Computed values

[r2SCAN+U] monoclinic Li2VO3 [C2/m]: bulk modulus B = 118 GPa
[r2SCAN+D4] tetragonal VO2 [P4/nmm]: bulk modulus B = 111 GPa; vs lab value: VO2 (monoclinic M1, P21/c): bulk modulus = 194 GPa (single crystal, 300 K, single-crystal XRD equation of state)
[r2SCAN] orthorhombic HfTaZnGa4Si [Pmm2]: bulk modulus B = 132 GPa
[PBEsol] rhombohedral Nd3Th4N7 [R3]: bulk modulus B = 172 GPa
[r2SCAN] orthorhombic TaCrB2 [Amm2]: bulk modulus B = 300 GPa
[r2SCAN] trigonal Ta2N [P-3m1]: bulk modulus B = 292 GPa; vs lab value: Ta2N (phase not stated): bulk modulus = 360 GPa
[r2SCAN+rVV10] orthorhombic BiSeCl [Pnma]: bulk modulus B = 24 GPa
[r2SCAN+rVV10] orthorhombic YSc4O [Cmcm]: bulk modulus B = 69 GPa
[r2SCAN+rVV10] tetragonal Al4GeSiTe2 [I-4]: bulk modulus B = 59 GPa
[r2SCAN+rVV10] cubic AgCd4P11 [F-43m]: bulk modulus B = 61 GPa
[r2SCAN] orthorhombic YCoB4 [Pbam]: bulk modulus B = 202 GPa
[r2SCAN] rhombohedral Li3Sr2InO4 [R3m]: bulk modulus B = 47 GPa
[r2SCAN] trigonal SnGe2O6 [P-31m]: bulk modulus B = 232 GPa
[r2SCAN+rVV10] Na2SnS3 [C2/m]: bulk modulus B = 47 GPa
[r2SCAN+U] monoclinic Sr2AgCuO4 [C2/m]: bulk modulus B = 93 GPa
[r2SCAN+rVV10] trigonal MgGa2Ge2 [P-3m1]: bulk modulus B = 62 GPa
[r2SCAN+rVV10] orthorhombic Hg3GeTe5 [C2221]: bulk modulus B = 31 GPa
[r2SCAN] Cu21OTe16 [Pm]: bulk modulus B = 48 GPa
[r2SCAN] Pd5CuCd3 [I4mm]: bulk modulus B = 141 GPa
[r2SCAN+U] cubic CrB4O6N [F-43m]: bulk modulus B = 273 GPa
[r2SCAN] tetragonal CdAl2SiP4 [I-42m]: bulk modulus B = 87 GPa
[PBEsol] rhombohedral Ca2Sc3N4 [R-3m]: bulk modulus B = 93 GPa
[PBEsol] Ca2UO5 [P21/c]: bulk modulus B = 97 GPa
[r2SCAN+rVV10] orthorhombic ScOBr [Pnma]: bulk modulus B = 38 GPa